Calculated properties

At the r2SCAN level, LaCuSe2 [P21/c] shows a mean atomic volume of 23 Å³ per atom. Measurements on LaCuSe2 (P21/c) find a volume of 23.06 Å³/atom (diffraction).

At the HSE06 level, Sc2Te3 [Immm] shows a magnetic moment per atom of 0.0 μB per atom.

At the GLLB-SC level, Sc3GaO6 [R-3] shows a calculated ΔE_g (smallest vertical gap minus band gap, GLLB-SC) of 0.09 eV.

According to r2SCAN, RbErZnSe3 [Cmcm] has a D_calc of 5.41 g/cc and an E_compound − E_competing phases of -11 meV/atom.